First-principles data

SiB3O6 (Pa-3, cubic) | r2SCAN | volume 15.1 A^3/atom
SrCa3Hf4O12 (Pmc21), neutral O vacancy | r2SCAN | total magnetic moment difference (cell with one vacancy minus perfect cell) 0.00 Bohr magnetons
Sc7ZrNiCuGe6 (P-1), (010) surface | RPBE (remark: on (010), next to Cu, Ge and Sc) | RPBE energy of N2 fragments coadsorbed on neighboring sites -1.65 eV
intermetallic Sc6Pd6CuAl16 (Fm-3m, cubic) | r2SCAN (remark: the magnetic order is undecided) | net magnetization 0.10 μB/atom
Ti3BeGe4Sb2 (P4/nmm, tetragonal) | r2SCAN | volume 16.9 A^3/atom
Rb16K15InO8Cl16 (Cm, monoclinic) | r2SCAN+rVV10 | volume 29.9 A^3/atom
K5Bi4InSe2S8 (R-3m, rhombohedral) | DD-RSH-CAM with spin-orbit coupling | calculated difference between the lowest direct and fundamental band gaps (E_dir − E_g) in DD-RSH-CAM 0.03 eV
Mo2FeB2 (P4/mbm) | LDA | shear modulus 183 GPa | E 465 GPa
TlLa2BiO7 (thallium lanthanum bismuth oxide) (P4122, tetragonal) | HSE06 | calculated E_gap 1.38 eV
NbIr (P4/mmm), (201) surface | PBEsol | surface energy σ 2.93 J m⁻²
Hg2Mo3Br8 (mercury molybdenum bromide) (P-1, triclinic) | r2SCAN+rVV10 | ΔH_f -0.65 eV atom⁻¹
Mg11CdZn12O24 (magnesium cadmium zinc oxide) (Pm, monoclinic) | r2SCAN+rVV10 | conduction-band effective mass 0.30 m₀
Cs3InS3 (cesium indium sulfide) (C2/m, monoclinic) | r2SCAN+rVV10 | bulk elastic modulus 18 GPa
Zr4O (zirconium oxide) (R-3m, rhombohedral) | r2SCAN | volume 20.2 A^3/atom
intermetallic MgBeGa (Pnma, orthorhombic) | r2SCAN | ΔH_f 0.01 eV atom⁻¹
Re7CN2 (P-6m2, hexagonal), rich: C | r2SCAN | surface energy γ of the lowest-energy face in its most stable termination at the carbon-rich limit 1.33 J m⁻² | work function of the most stable termination of the lowest-energy surface in the C-rich limit 6.78 eV
Li2Sn4B9N9Se8 (P3m1) | r2SCAN+rVV10 | D_calc 4.34 g/cm³ | decomposition energy (negative if stable) 55 meV per atom | cohesive energy (E_coh) 5.36 eV atom⁻¹ | electronic DOS g(E_F) 0.21 per eV per atom
CuAgAl (P2/m) | r2SCAN | calculated E_gap 0.00 eV
TbErBr3 (terbium erbium bromide) (Pbam, orthorhombic) | r2SCAN+rVV10 | bulk elastic modulus 15 GPa
Cs2SnF4 (cesium tin fluoride) (Fmm2, orthorhombic) | DD-RSH-CAM | calculated fundamental gap at the DD-RSH-CAM level 6.51 eV
FeCo4As4 (iron cobalt arsenide) (I4/m, tetragonal) | r2SCAN | D_calc 7.38 g/cm³ | decomposition energy (negative if stable) 136 meV per atom | cohesive energy (E_coh) 3.99 eV atom⁻¹ | electronic DOS g(E_F) 0.15 per eV per atom
YSiTe3 (R-3, rhombohedral) | r2SCAN | D_calc 4.76 g/cm³ | decomposition energy (negative if stable) 9 meV per atom | cohesive energy (E_coh) 4.04 eV atom⁻¹
Ag2MgSn2Cl8 (C2) | a search for surface states (r2SCAN+rVV10) (remark: may differ on a face or cut of like energy) | calculated band gap narrowing due to unoccupied surface states 0.00 eV | calculated band gap narrowing due to occupied surface states 0.12 eV | calculated energy range of the band gap covered by surface states 0.12 eV
Cs4ZnTe5 (cesium zinc telluride) (C2/c, monoclinic) | r2SCAN+rVV10 | average surface energy of the equilibrium crystal shape 0.28 J m⁻² | Wulff area fraction of the main facet family 19 % | equilibrium morphology flatness 1.12 | elongation of the crystal's equilibrium form 1.06 | sphericity of the Wulff shape 0.94 | energy of formation of a 5 nm nanocrystal -0.883 eV atom⁻¹
intermetallic ScPt3 (P63/mmc, hexagonal) | r2SCAN | ΔH_f -1.10 eV atom⁻¹ [measured: ScPt3 (Pm-3m): formation enthalpy -380 kJ/mol]
intermetallic YPd4Cu6Au2 (Immm, orthorhombic), (011) facet | r2SCAN | surface energy σ 1.46 J m⁻²
TaSe3 (tantalum triselenide) (P21/m, monoclinic), (001) facet | r2SCAN+D4 | work function 5.51 eV
Li3IrPd4Cd4In4 (Fm-3m), (110) surface | RPBE (remark: relaxed again to a volume 8% larger than its try's) | RPBE ΔE_ads(*C) 2.77 eV
Ta37As5Se12 (P4mm, tetragonal) | r2SCAN+rVV10 | volume 18.2 A^3/atom
MgAs2 (magnesium arsenide) (I4122, tetragonal) | the study of doping limits (r2SCAN+rVV10, against HSE06's band edges) | p-type dopability limit above the valence band edge 0.18 eV | n-type doping limit (E_CBM − E_F) -0.29 eV
Sr2TaMoO6 (I4/m) | r2SCAN+U | net magnetization 0.00 μB/atom
tri-alpha-PbO2-type zinc tantalate | r2SCAN | shear modulus 72 GPa | E 192 GPa